Simulation summary

Crystal, Symmetry, System, measured, Theory, Result
Na3H6TaO7, No. 146, +1.6% (0001) biaxial strain, -, PBE, unit-cell parameter a 8.890 angstrom; c-axis lattice parameter 7.886 angstrom; density 3.397 g/cm^3; average nearest-neighbour interatomic distance 1.468 angstrom; shortest bond length from Na to its first coordination sphere 2.357 angstrom; longest Na–neighbour distance in the first coordination sphere 2.579 angstrom
Janus SnSSe, P3m1, at 3 GPa, -, PBE+D3(BJ), unit-cell parameter a 3.716 angstrom; c-axis lattice parameter 5.595 angstrom; density 5.702 g/cm^3; average nearest-neighbour interatomic distance 2.623 angstrom; shortest bond length from Se to its first coordination sphere 2.679 angstrom; longest Se–neighbour distance in the first coordination sphere 2.679 angstrom
MnFePtCo9, No. 156, -2% (0001) biaxial strain, -, PBE, unit-cell parameter a 4.980 angstrom; c-axis lattice parameter 6.300 angstrom; density 10.26 g/cm^3; average nearest-neighbour interatomic distance 2.477 angstrom; shortest bond length from Pt to its first coordination sphere 2.490 angstrom; longest Pt–neighbour distance in the first coordination sphere 2.572 angstrom
BiSeBr, No. 62, -, "a = 8.214, b = 4.108, c = 10.477 Å (powder XRD, on the paper's own axes), density = 6.94 g/cm³ (298 K, X-ray)", PBE+D3(BJ), unit-cell parameter a 8.216 angstrom; lattice constant b 4.108 angstrom; c-axis lattice parameter 10.38 angstrom; density 6.973 g/cm^3; average nearest-neighbour interatomic distance 2.863 angstrom; shortest bond length from Br to its first coordination sphere 3.073 angstrom
HfPtS4, P2/m, -, -, rev-vdW-DF2, unit-cell parameter a 5.740 angstrom; lattice constant b 3.603 angstrom; c-axis lattice parameter 5.895 angstrom; density 6.840 g/cm^3; average nearest-neighbour interatomic distance 2.452 angstrom; β (conventional cell) 92.09 deg
MnFeB2, No. 11, -, -, PBEsol, unit-cell parameter a 4.023 angstrom; lattice constant b 2.949 angstrom; c-axis lattice parameter 5.344 angstrom; density 6.936 g/cm^3; average nearest-neighbour interatomic distance 1.961 angstrom; β (conventional cell) 90.06 deg
Ba2ZrTiO6, Pmm2, -0.5% biaxial strain in the (010) plane, -, PBE, unit-cell parameter a 4.118 angstrom; lattice constant b 8.205 angstrom; c-axis lattice parameter 4.194 angstrom; density 5.973 g/cm^3; average nearest-neighbour interatomic distance 2.150 angstrom; shortest bond length from Ti to its first coordination sphere 1.823 angstrom
Cs2LiBiBr6, Fm-3m, -, -, PBEsol, unit-cell parameter a 11.05 angstrom; density 4.725 g/cm^3; average nearest-neighbour interatomic distance 2.951 angstrom
WSiC2, No. 156, -, -, PBEsol, unit-cell parameter a 3.089 angstrom; c-axis lattice parameter 22.17 angstrom; density 8.554 g/cm^3; average nearest-neighbour interatomic distance 1.931 angstrom; shortest bond length from W to its first coordination sphere 1.970 angstrom; longest W–neighbour distance in the first coordination sphere 2.107 angstrom
Fe3CoB4, No. 6, [001] axis strained uniaxially by +2%, -, r2SCAN, unit-cell parameter a 3.968 angstrom; lattice constant b 2.919 angstrom; c-axis lattice parameter 5.549 angstrom; density 6.969 g/cm^3; average nearest-neighbour interatomic distance 1.953 angstrom; shortest bond length from Fe to its first coordination sphere 2.094 angstrom
K3Re2OBr10, No. 139, -, -, PBEsol, unit-cell parameter a 7.379 angstrom; c-axis lattice parameter 17.68 angstrom; density 4.502 g/cm^3; average nearest-neighbour interatomic distance 2.567 angstrom
ZrTa3Nb4N8, No. 156, -0.5% (0001) biaxial strain, -, r2SCAN, unit-cell parameter a 2.969 angstrom; c-axis lattice parameter 22.45 angstrom; density 10.82 g/cm^3; average nearest-neighbour interatomic distance 2.203 angstrom; shortest bond length from Nb to its first coordination sphere 2.172 angstrom; longest Nb–neighbour distance in the first coordination sphere 2.227 angstrom
RbYOTe, No. 25, -, -, PBEsol, unit-cell parameter a 3.880 angstrom; lattice constant b 5.334 angstrom; c-axis lattice parameter 6.303 angstrom; density 4.048 g/cm^3; average nearest-neighbour interatomic distance 2.537 angstrom; shortest bond length from Y to its first coordination sphere 2.139 angstrom
ordered BaHf0.5Zr0.5O3, No. 225, -, -, PBEsol, unit-cell parameter a 8.345 angstrom; density 7.319 g/cm^3; average nearest-neighbour interatomic distance 2.253 angstrom; shortest bond length from Ba to its first coordination sphere 2.950 angstrom; longest Ba–neighbour distance in the first coordination sphere 2.950 angstrom
Ag5CuSn2, Pmm2, -, -, PBEsol, unit-cell parameter a 4.712 angstrom; lattice constant b 5.822 angstrom; c-axis lattice parameter 5.100 angstrom; density 9.974 g/cm^3; average nearest-neighbour interatomic distance 2.865 angstrom; shortest bond length from Cu to its first coordination sphere 2.863 angstrom
TaNb2N3, No. 71, -, -, r2SCAN, unit-cell parameter a 3.111 angstrom; lattice constant b 4.401 angstrom; c-axis lattice parameter 9.431 angstrom; density 10.52 g/cm^3; average nearest-neighbour interatomic distance 2.174 angstrom; shortest bond length from Ta to its first coordination sphere 2.141 angstrom
ordered Ge0.125Si0.875C, No. 160, [0001] axis strained uniaxially by -2%, -, PBE, unit-cell parameter a 3.121 angstrom; c-axis lattice parameter 59.92 angstrom; density 3.600 g/cm^3; average nearest-neighbour interatomic distance 1.878 angstrom; shortest bond length from Ge to its first coordination sphere 1.928 angstrom; longest Ge–neighbour distance in the first coordination sphere 1.973 angstrom
PtNi6, No. 12, moments aligned ferromagnetically, -, LDA, unit-cell parameter a 10.61 angstrom; lattice constant b 2.537 angstrom; c-axis lattice parameter 6.052 angstrom; density 11.95 g/cm^3; average nearest-neighbour interatomic distance 2.420 angstrom; β (conventional cell) 111.0 deg
AuCuSnBi, P3m1, +1% biaxial strain in the (11-20) plane, -, PBE, unit-cell parameter a 4.465 angstrom; c-axis lattice parameter 5.427 angstrom; density 10.54 g/cm^3; average nearest-neighbour interatomic distance 2.748 angstrom; shortest bond length from Cu to its first coordination sphere 2.646 angstrom; longest Cu–neighbour distance in the first coordination sphere 2.861 angstrom
BiSbTe3, -, freestanding sheet, -, PBE, unit-cell parameter a 4.367 angstrom; lattice constant b 7.587 angstrom; average nearest-neighbour interatomic distance 3.065 angstrom; vertical height h between the lowest and highest atoms 7.530 angstrom
ordered Sn0.125Ge0.875S0.25Se0.75, No. 6, +1.6% (001) biaxial strain, -, rev-vdW-DF2, unit-cell parameter a 4.425 angstrom; lattice constant b 3.948 angstrom; c-axis lattice parameter 21.98 angstrom; density 5.038 g/cm^3; average nearest-neighbour interatomic distance 2.552 angstrom; shortest bond length from Sn to its first coordination sphere 2.686 angstrom
VMo3P4, No. 25, [001] axis strained uniaxially by +2%, -, PBE, unit-cell parameter a 3.203 angstrom; lattice constant b 6.341 angstrom; c-axis lattice parameter 5.688 angstrom; density 6.650 g/cm^3; average nearest-neighbour interatomic distance 2.439 angstrom; shortest bond length from P to its first coordination sphere 2.423 angstrom
Nb2WMo2, No. 166, -2% (0001) biaxial strain, -, r2SCAN, unit-cell parameter a 4.450 angstrom; c-axis lattice parameter 14.29 angstrom; density 11.42 g/cm^3; average nearest-neighbour interatomic distance 2.724 angstrom; shortest bond length from Mo to its first coordination sphere 2.712 angstrom; longest Mo–neighbour distance in the first coordination sphere 2.878 angstrom
cristobalite-type BAsO4, I-4, -0.75% biaxial strain in the (110) plane, "unstrained BAsO4 (I-4): density = 3.64 g/cm³; unstrained BAsO4 (tetragonal, I-4): a = 4.467, c = 6.79 Å", PBEsol, unit-cell parameter a 4.517 angstrom; c-axis lattice parameter 6.762 angstrom; density 3.604 g/cm^3; average nearest-neighbour interatomic distance 1.512 angstrom; shortest bond length from O to its first coordination sphere 1.472 angstrom; longest O–neighbour distance in the first coordination sphere 1.472 angstrom
Ca3Zn4As4, No. 71, -, -, PBEsol, unit-cell parameter a 3.998 angstrom; lattice constant b 8.202 angstrom; c-axis lattice parameter 13.37 angstrom; density 5.161 g/cm^3; average nearest-neighbour interatomic distance 2.654 angstrom
hexagonal MoTe2, -, pressure: 1 GPa, "MoTe2 (2H, P63/mmc) at ambient pressure: a = 3.521, c = 13.966 Å (XRD); MoTe2 (P63/mmc) at ambient pressure: density = 7780 kg/m³, or 7.78 g/cm³", rev-vdW-DF2, unit-cell parameter a 3.532 angstrom; c-axis lattice parameter 13.88 angstrom; density 7.777 g/cm^3; average nearest-neighbour interatomic distance 2.733 angstrom; closest interatomic contact involving molybdenum 2.733 angstrom
Sb4Al2P3As3, P3m1, at 1 GPa, -, PBE+D3(BJ), unit-cell parameter a 3.841 angstrom; c-axis lattice parameter 24.71 angstrom; density 4.517 g/cm^3; average nearest-neighbour interatomic distance 2.524 angstrom; shortest bond length from Sb to its first coordination sphere 2.612 angstrom; longest Sb–neighbour distance in the first coordination sphere 2.694 angstrom
EuCrAl3, No. 194, -, -, PBE+U, unit-cell parameter a 6.448 angstrom; c-axis lattice parameter 5.435 angstrom
HfS2, -, freestanding sheet, -, PBE, unit-cell parameter a 3.650 angstrom; average nearest-neighbour interatomic distance 2.556 angstrom; vertical height h between the lowest and highest atoms 2.891 angstrom
ordered Hf0.5Zr0.5Ge0.5Si0.5O4, No. 82, -, -, PBE, unit-cell parameter a 4.832 angstrom; c-axis lattice parameter 10.61 angstrom; density 6.682 g/cm^3; average nearest-neighbour interatomic distance 1.799 angstrom; shortest bond length from Zr to its first coordination sphere 2.183 angstrom; longest Zr–neighbour distance in the first coordination sphere 2.253 angstrom
Pb3HfNb2O9, No. 65, +2% (100) biaxial strain, -, LDA, unit-cell parameter a 5.592 angstrom; lattice constant b 17.39 angstrom; c-axis lattice parameter 4.113 angstrom; density 9.380 g/cm^3; average nearest-neighbour interatomic distance 2.172 angstrom; shortest bond length from O to its first coordination sphere 1.984 angstrom
hcp Au, P63/mmc, -0.8% biaxial strain in the (11-20) plane, "unstrained Au (P63/mmc): a = 2.9, c = 4.88 Å (diffraction); unstrained Au (fc cubic, Fm-3m): density = 19.3 g/cm³ (293 K)", PBE, unit-cell parameter a 2.915 angstrom; c-axis lattice parameter 4.834 angstrom; density 18.18 g/cm^3; average nearest-neighbour interatomic distance 2.915 angstrom; shortest bond length from Au to its first coordination sphere 2.915 angstrom; longest Au–neighbour distance in the first coordination sphere 2.966 angstrom